Relaxed structures from a DFT study of Sb on Se's site in Bi2Se3 (R-3m)

They can include metastable forms and reference structures, such as a clean host or a free molecule. Learned potentials proposed many of the starting structures, and made any amorphous part.

A periodic cell (Bi20SbSe29, charge +2, atomic moments summing to 0.7 μB), relaxed in DD-RSH-CAM with forces of up to 0.11 eV/Å left:
50
Lattice="-10.3616 3.5894 0 -4.1447 -4.7858 -9.76 -6.217 -5.9823 9.76" pbc="T T T"
Se -14.496 -1.199 -9.751
Bi -8.439 -2.373 -7.925
Bi -12.477 -2.458 -7.82
Se -14.512 -3.661 -6.297
Se -10.389 -3.608 -6.341
Se -12.511 -0.063 -6.183
Se -5.968 -3.685 -6.048
Sb -4.257 -4.531 -4.346
Se -8.339 -4.829 -3.462
Se -6.272 -1.111 -3.519
Se -16.595 -4.836 -3.439
Se -12.404 -4.816 -3.414
Se -10.391 -1.243 -3.404
Bi -4.171 -2.342 -2.196
Bi -6.252 -5.982 -2.077
Bi -10.359 -6.068 -1.902
Bi -18.71 -5.992 -1.942
Bi -14.489 -5.983 -1.901
Bi -8.226 -2.391 -1.91
Bi -10.379 1.211 -1.891
Bi -12.263 -2.494 -1.822
Se -10.443 -3.567 -0.113
Se -6.234 -3.597 -0.058
Se -8.234 -7.166 -0.032
Se -12.45 0.029 -0.001
Se -8.302 0.001 -0.023
Se -4.128 0.049 0.034
Se -16.497 -7.208 0.145
Se -12.42 -7.179 0.055
Se -14.591 -3.611 0.066
Bi -10.284 -8.336 1.928
Bi -8.192 -4.776 1.926
Bi -16.504 -4.708 1.94
Bi -2.05 -1.278 1.899
Bi -14.462 -1.164 1.88
Bi -10.374 -1.218 1.905
Bi -6.201 -1.226 1.863
Bi -12.462 -4.811 1.959
Se -10.326 -5.955 3.435
Se -12.441 -2.359 3.442
Se -8.265 -2.388 3.421
Se -4.132 -2.379 3.428
Se -14.529 -5.937 3.459
Se -6.197 -5.903 3.46
Se -8.269 -7.102 6.274
Se -6.209 -3.65 6.311
Se -14.516 -3.603 6.333
Se -10.367 -3.579 6.338
Bi -12.437 -4.777 7.862
Bi -8.327 -4.785 7.901

A periodic cell (Bi20SbSe29, charge +1), relaxed in DD-RSH-CAM with forces of up to 0.14 eV/Å left:
50
Lattice="-10.3616 3.5894 0 -4.1447 -4.7858 -9.76 -6.217 -5.9823 9.76" pbc="T T T"
Bi -8.372 -2.393 -7.924
Bi -12.499 -2.483 -7.779
Se -14.544 -3.664 -6.34
Se -10.362 -3.604 -6.326
Se -6.297 -3.548 -6.337
Se -12.808 -0.206 -5.899
Sb -14.335 -1.104 -4.053
Se -12.453 -4.802 -3.474
Se -8.308 -4.796 -3.45
Se -10.27 -1.222 -3.486
Se -6.235 -1.177 -3.467
Se -16.617 -4.837 -3.446
Bi -12.368 -2.307 -2.169
Bi -4.083 -2.356 -2.119
Bi -6.388 -6.062 -1.911
Bi -18.695 -6.027 -1.934
Bi -14.562 -6.007 -1.891
Bi -10.425 -5.964 -1.924
Bi -8.232 -2.415 -1.866
Bi -10.358 1.227 -1.889
Se -8.167 -7.125 -0.125
Se -16.611 -7.153 0.008
Se -12.389 -7.163 0.043
Se -10.297 -3.633 0.009
Se -6.177 -3.607 -0.029
Se -12.415 0.018 -0.018
Se -8.273 0.04 0.002
Se -4.143 0.049 0.026
Se -10.352 3.578 -0.01
Se -14.605 -3.656 0.136
Bi -2.096 -1.242 1.824
Bi -12.359 -4.79 1.941
Bi -16.39 -4.675 1.932
Bi -8.243 -4.735 1.856
Bi -10.364 -1.259 1.859
Bi -14.452 -1.16 1.922
Bi -6.197 -1.222 1.88
Bi -10.483 -8.418 2.03
Se -14.453 -5.934 3.442
Se -6.117 -5.914 3.447
Se -12.386 -2.363 3.448
Se -8.26 -2.39 3.418
Se -4.116 -2.356 3.438
Se -10.326 -5.996 3.45
Se -8.233 -7.1 6.276
Se -14.509 -3.618 6.308
Se -10.365 -3.572 6.327
Se -6.242 -3.596 6.316
Bi -12.434 -4.769 7.867
Bi -8.291 -4.751 7.866

A periodic cell (Bi20SbSe29, atomic moments summing to 0.7 μB), relaxed in DD-RSH-CAM:
50
Lattice="-10.3616 3.5894 0 -4.1447 -4.7858 -9.76 -6.217 -5.9823 9.76" pbc="T T T"
Bi -12.432 -2.406 -7.823
Bi -8.292 -2.428 -7.835
Se -14.504 -3.593 -6.315
Se -10.363 -3.597 -6.315
Se -6.198 -3.604 -6.292
Se -12.448 -0.025 -6.266
Sb -14.493 -1.203 -3.815
Se -8.329 -4.8 -3.464
Se -10.33 -1.206 -3.472
Se -6.245 -1.178 -3.469
Se -16.599 -4.826 -3.442
Se -12.423 -4.825 -3.439
Bi -6.237 -5.966 -2.057
Bi -12.403 -2.367 -2.054
Bi -4.144 -2.385 -2.051
Bi -18.664 -5.987 -1.881
Bi -14.516 -5.967 -1.873
Bi -10.365 -5.996 -1.879
Bi -8.272 -2.391 -1.89
Bi -10.374 1.211 -1.895
Se -16.566 -7.181 0.03
Se -12.429 -7.167 0.03
Se -8.294 -7.199 0.027
Se -14.534 -3.602 0.023
Se -10.327 -3.605 0.012
Se -6.216 -3.594 -0.024
Se -12.428 -0.001 -0.016
Se -8.298 -0.003 -0.016
Se -4.14 0.052 0.042
Se -10.361 3.577 0.005
Bi -10.335 -8.365 1.933
Bi -12.435 -4.778 1.903
Bi -8.278 -4.773 1.872
Bi -16.541 -4.749 1.92
Bi -14.496 -1.199 1.881
Bi -10.372 -1.212 1.886
Bi -6.207 -1.221 1.884
Bi -2.077 -1.211 1.891
Se -10.35 -5.968 3.433
Se -6.181 -5.955 3.433
Se -14.496 -5.943 3.437
Se -12.427 -2.363 3.43
Se -8.282 -2.384 3.416
Se -4.143 -2.386 3.423
Se -8.275 -7.143 6.297
Se -14.508 -3.592 6.34
Se -10.369 -3.581 6.343
Se -6.223 -3.61 6.348
Bi -12.438 -4.773 7.866
Bi -8.306 -4.773 7.872

A periodic cell (Bi20SbSe29, charge -1), relaxed in DD-RSH-CAM with forces of up to 0.15 eV/Å left:
50
Lattice="-10.3616 3.5894 0 -4.1447 -4.7858 -9.76 -6.217 -5.9823 9.76" pbc="T T T"
Bi -12.422 -2.395 -7.836
Bi -8.28 -2.42 -7.843
Se -14.502 -3.588 -6.32
Se -10.381 -3.591 -6.324
Se -6.263 -3.605 -6.31
Se -12.386 0.011 -6.306
Sb -14.516 -1.213 -3.797
Se -10.34 -1.196 -3.45
Se -16.595 -4.812 -3.424
Se -12.442 -4.821 -3.43
Se -8.319 -4.793 -3.44
Se -6.24 -1.197 -3.437
Bi -6.172 -5.946 -2.015
Bi -12.478 -2.357 -2.019
Bi -4.156 -2.442 -2.014
Bi -18.661 -5.978 -1.876
Bi -14.513 -5.973 -1.891
Bi -10.36 -5.972 -1.88
Bi -8.3 -2.396 -1.892
Bi -10.377 1.199 -1.898
Se -16.602 -7.175 0.001
Se -12.437 -7.18 0.032
Se -14.479 -3.58 0
Se -10.287 -3.621 0.05
Se -6.201 -3.587 0.006
Se -12.421 0.006 -0.009
Se -8.285 0.005 0.001
Se -0.018 -0.008 0.013
Se -4.144 0.057 0.048
Se -8.354 -7.224 0.061
Bi -10.326 -8.358 1.92
Bi -16.545 -4.763 1.908
Bi -12.43 -4.785 1.911
Bi -8.283 -4.778 1.888
Bi -14.495 -1.202 1.895
Bi -10.366 -1.203 1.89
Bi -6.21 -1.218 1.897
Bi -2.083 -1.204 1.899
Se -10.343 -5.966 3.443
Se -6.154 -5.975 3.437
Se -14.481 -5.926 3.439
Se -12.411 -2.375 3.429
Se -8.285 -2.384 3.424
Se -4.15 -2.392 3.431
Se -8.285 -7.166 6.328
Se -14.51 -3.591 6.352
Se -10.366 -3.592 6.353
Se -6.235 -3.595 6.354
Bi -12.444 -4.782 7.868
Bi -8.296 -4.779 7.881

A periodic cell (Bi20SbSe29, charge +4, atomic moments summing to 0.6 μB), relaxed in r2SCAN+rVV10 with forces of up to 0.13 eV/Å left:
50
Lattice="-10.3616 3.5894 0 -4.1447 -4.7858 -9.76 -6.217 -5.9823 9.76" pbc="T T T"
Bi -12.48 -2.484 -7.893
Bi -8.473 -2.32 -7.928
Se -14.542 -3.581 -6.255
Se -10.381 -3.574 -6.318
Se -6.101 -3.565 -6.202
Se -12.557 -0.105 -6.11
Sb -14.542 -1.056 -4.762
Se -16.578 -4.795 -3.465
Se -12.427 -4.765 -3.454
Se -6.214 -1.169 -3.506
Se -8.255 -4.815 -3.45
Se -10.371 -1.255 -3.419
Bi -18.728 -6.015 -2.033
Bi -14.532 -5.984 -1.971
Bi -10.385 -6.034 -1.97
Bi -4.135 -2.314 -1.998
Bi -8.197 -2.395 -1.913
Bi -10.367 1.223 -1.919
Bi -6.363 -6.049 -1.808
Bi -12.233 -2.46 -1.817
Se -8.199 -7.147 -0.07
Se -4.146 -0.094 -0.088
Se -10.335 -10.741 -0.024
Se -10.441 -3.555 -0.041
Se -6.217 -3.598 0.001
Se -12.435 0.024 0.044
Se -8.3 0.008 0.017
Se -16.56 -7.189 0.108
Se -12.373 -7.189 0.065
Se -14.568 -3.647 0.151
Bi -2.088 -1.263 1.814
Bi -10.392 -8.319 1.879
Bi -16.418 -4.665 1.924
Bi -10.358 -1.259 1.945
Bi -6.221 -1.221 1.939
Bi -12.408 -4.813 2.036
Bi -8.18 -4.768 2.025
Bi -14.445 -1.144 1.99
Se -14.529 -6.015 3.499
Se -10.309 -5.994 3.498
Se -6.178 -5.927 3.549
Se -12.405 -2.376 3.531
Se -8.276 -2.382 3.514
Se -4.099 -2.334 3.488
Se -14.541 -3.625 6.229
Se -6.225 -3.608 6.223
Se -8.292 -7.144 6.275
Se -10.379 -3.575 6.266
Bi -12.462 -4.77 7.786
Bi -8.315 -4.775 7.822
